{"formula": "moganite (silica)", "case": "+1% biaxial strain parallel to (010)", "experiment": "unstrained SiO2 (C2/c): volume 12.67 Å³/atom (298 K, diffraction)", "xc": "r2SCAN meta-GGA", "volume [Å³/atom]": 12.9}
{"formula": "Au₂AgInSb", "sg": "P3m1, No. 156", "xc": "r2SCAN meta-GGA", "volume [Å³/atom]": 22.5}
{"formula": "MgHfAs2", "sg": "C2/m", "xc": "PET-OMat-S (machine-learned potential)", "volume [Å³/atom]": 20.8}
{"formula": "ordered In₀.₂₅Ga₀.₅Al₀.₂₅As", "sg": "Pmm2, No. 25", "xc": "CAM-B3LYP", "volume [Å³/atom]": 24.0}
{"formula": "BaFe₂PAs", "sg": "I4mm, No. 107", "xc": "MS-PBEl", "volume [Å³/atom]": 18.6}
{"formula": "Mo₃Al", "sg": "Cmcm, No. 63", "xc": "DFT-LDA", "volume [Å³/atom]": 14.9}
{"formula": "bismuth tellurochloride (BiTeCl)", "sg": "P6₃mc, No. 186", "xc": "vdW-DF-cx", "volume [Å³/atom]": 32.6}
{"formula": "CuPN₂", "sg": "I4̄2d, No. 122", "case": "uniaxially strained by -3.6% along [001]", "xc": "DFT-LDA", "volume [Å³/atom]": 9.2}